Simulation summary

[GLLB-SC] ZrGeO4 (R-3m), +2.4% shear strain between [1-100] and [0001]: calculated band gap = 8.42 eV
[DFT-PBEsol] In2MnZrTe4 (I-42m): largest spin moment on one atom = 3.977 μB
[DFT-PBEsol] GaAlAs₂ (Cm), +2% biaxial strain in the (001) plane, other dimensions held: mean electron effective mass = 0.06 m_e
[PET-OMat-S (machine-learned potential)] MoCoSi (F-43m), -1% biaxial strain in the (001) plane: volume = 14.1 Å³/atom
[PET-OMAD-S+D3(BJ) (machine-learned potential)] W2SSe3 (P-6m2), P-6m2 order with 20% unlike pairs: formation energy = -0.68 eV/atom
[DFT-PBE] Mo2S2SeTe, sheet (remark: doubtful): ionization energy = 4.77 eV
[DFT-PBEsol] Cd₂V₂O₇ (C2/m), -2.4% biaxial strain in the (001) plane (remark: doubtful): hole mass (harmonic mean over directions) = 2.062 m_e
[DFT-PBE] hexagonal close-packed Zn, +1% uniaxial strain along [0001]: density of states within about 0.2 eV of the Fermi level = 0.184 states/eV per atom, mean Fermi velocity = 14.59 10⁵ m/s
[TASK] antifluorite K₂Se (Fm3̄m): mean electron effective mass = 0.42 m_e
[DFT-PBE] bcc Ag: mean Fermi velocity = 13.64 10⁵ m/s, elastic constant C11 = 80.90 GPa, elastic constant C12 = 89.44 GPa, elastic constant C44 = 51.43 GPa
[DFT-PBEsol] Na₂TaNbO₆ (R3̄) (remark: without LO-TO splitting): highest zone-center phonon frequency = 922 cm-1
[DFT-PBE] Mg₄CuBi₂Sb₃ (Pm): mean distance from the Cu site to its 4 nearest neighbours = 2.626 Å
[DFT-PBE] TiW₂Ta₂ (Cm): lattice constant a = 13.36 Å, lattice constant b = 4.567 Å, lattice constant c = 2.813 Å, density = 15.18 g/cm³, mean distance to the nearest neighbour = 2.763 Å, β of the conventional cell = 97.69 °
[RPBE] ZrSnSe4 (I-4), +4.5% biaxial strain in the (110) plane: calculated band gap = 0.73 eV
[PET-OMat-S (machine-learned potential)] CuIn2SnO6 (P-6m2), at 5 GPa: volume = 12.6 Å³/atom
[DFT-PBE] full-Heusler MnNi₂Ge, at 7.5 GPa: density of states within about 0.2 eV of the Fermi level = 0.664 states/eV per atom, mean Fermi velocity = 4.038 10⁵ m/s, spin polarisation near the Fermi level = -25.28 %, largest spin moment on one atom = 3.348 μB
[DFT-PBE] GaAlNAs (Pmm2), -3% uniaxial strain along [001], other dimensions held: calculated band gap = 0.00 eV
[DFT-PBE] SnAsGe2 (Pmm2): density of states within about 0.2 eV of the Fermi level = 0.378 states/eV per atom, mean Fermi velocity = 9.929 10⁵ m/s
[DFT-PBEsol] LiRhIn2 (Fm-3m): calculated band gap = 0.00 eV
[PET-OMAD-S (machine-learned potential)] In2BSb3 (P-3m1), +1% biaxial strain in the (11-20) plane: volume = 23.5 Å³/atom
[DFT-PBEsol] PtSn₂ (I4/mmm) (remark: doubtful: it includes the strain energy of another functional's geometry): formation energy = -0.27 eV/atom
[DFT-PBE] CoFe₃B₄ (Pm): lattice constant a = 3.971 Å, lattice constant b = 2.970 Å, lattice constant c = 5.368 Å, density = 7.074 g/cm³, mean distance to the nearest neighbour = 1.960 Å, β of the conventional cell = 90.39 °
[MACE-MPA-0 (machine-learned potential)] AgZn₂OH₃ (P4/mmm): shear modulus (Hill average) = 17.77 GPa, Young's modulus (Hill average) = 49.46 GPa, elastic constant C11 = 162.5 GPa, elastic constant C12 = 92.74 GPa, elastic constant C13 = 39.60 GPa, elastic constant C33 = 81.81 GPa
[DFT (LDA)] Mg2ZrSnO6 (P4/mmm) (remark: without LO-TO splitting): highest zone-center phonon frequency = 902 cm-1
[DFT-PBE] Ag₃I₂Br (P6̄m2): lowest optical phonon at the zone centre (negative if imaginary) = -30.66 cm⁻¹
[PET-MAD-S 1.6 (machine-learned potential)] α-quartz SiO₂, at 20 GPa: volume = 9.7 Å³/atom; vs observed: SiO2 (P3221) at ambient pressure: volume 12.55 Å³/atom (diffraction)
[DFT-PBE] Li₄Fe₃CoO₈ (R3̄m), +1% uniaxial strain along [0001], other dimensions held: net magnetic moment = 0.85 μB/atom
[r2SCAN+D4] KMgSb (P4/nmm), -4.5% biaxial strain in the (110) plane (remark: doubtful): hole mass (harmonic mean over directions) = 0.580 m_e
[DFT-PBEsol] Cd₂SeTe (P6̄m2), at 3 GPa: calculated band gap = 0.00 eV
[WC] Hf₂SnTiO₈ (I4̄2m): volume = 10.9 Å³/atom
[DFT-PBEsol] antifluorite Rb2S (Fm-3m): formation energy = -1.03 eV/atom; vs observed: formation enthalpy -83.2 kcal/mol (298 K)
[GLLB-SC] TiSi₂O₆ (C222), +2.4% biaxial strain in the (100) plane (remark: doubtful): hole mass (harmonic mean over directions) = 2.728 m_e